LaIr3Ga2 (P6/mmm): theory against experiment

Electron-phonon coupling: calculated: linear response in PBEsol 1.54 | lab: 0.63 (hexagonal CeCo3B2-type, ceramic, by McMillan's formula, heat capacity and Tc)
Debye temperature: calculated: r2SCAN meta-GGA 332 K | lab: 331 K (hexagonal CeCo3B2-type, ceramic, calorimetric, relaxation heat capacity)